Computed values

GaSc₃AlN₅ [Cm] by MS2 → mean electron mass 0.39 electron masses
h-ScN [P63/mmc] by WC → theoretical smallest direct gap 1.052 eV [experimental value: ScN (rock-salt, Fm-3m): smallest direct gap 2.1 eV]
ScOs2 [P63/mmc] by DFT (LDA) → theoretical band gap 0.00 eV [experimental value: band gap 0 eV (a metal, no gap)]
ZnSe, +1.2% (001) biaxial strain by PBEsol0 → theoretical smallest direct gap 2.594 eV [experimental value: unstrained ZnSe (cubic, F-43m): band gap 2.6 eV]
SnSSe [P3m1], -1.2% axial strain in the [11̄00] direction by PET-MAD-S 1.6+D3(BJ) (machine-learned potential) → energy relative to the unstrained cell 1.058 meV/atom, uniaxial stress, positive in tension -1.193 GPa
hexagonal BN, +2.4% (0001) biaxial strain by PBE0@PBE → theoretical band gap 5.32 eV [experimental value: unstrained BN (hexagonal (h-BN), P63/mmc): band gap 5.8 eV (reflection)]
Cu₂InAlO₄ [P3̄m1], -1.6% (0001) biaxial strain by HSE03 → theoretical band gap 1.77 eV
CSiO4 [C2] by MS2 (remark: doubtful: it includes the strain energy of another functional's geometry) → energy of formation -1.73 eV per atom
MgSnAs₂ [Ima2] by HSEsol → theoretical band gap 0.00 eV
Pb2GeSi5 [Cm] by MACE-MPA-0 (machine-learned potential) → shear modulus (Hill average) 15.72 GPa, Young's modulus (Hill average) 42.67 GPa, Poisson's ratio (Hill average) 0.357, longitudinal speed of sound in a polycrystal 3.709 km/s, transverse speed of sound in a polycrystal 1.746 km/s, elastic Debye temperature 199.4 K
BaSrHf₂O₆ [P4/mmm] by HSE06@PBE → theoretical band gap 5.45 eV
VP [Fm3̄m] by PET-MAD-S 1.6 (machine-learned potential) → volume 14.0 Å³ per atom [experimental value: VP (P63/mmc): volume 13.62 Å³/atom (diffraction)]
NaLi₃S₂ [Fd3̄m] by DFT (LDA) → static permittivity 11.1
MnFePt₆ [P4/mmm] by DFT-PBE → energy of formation -0.28 eV per atom
Li2CdZnP2 [R3m], -3% uniaxial strain along [1-100] by DFT-PBE → hole mass (harmonic mean over directions) 0.227 m_e, energy relative to the unstrained cell 5.310 meV/atom, uniaxial stress, positive in tension -3.219 GPa
cubic BaSnO₃ by MS2 → volume 14.1 Å³ per atom [experimental value: volume 13.87 Å³/atom (diffraction)]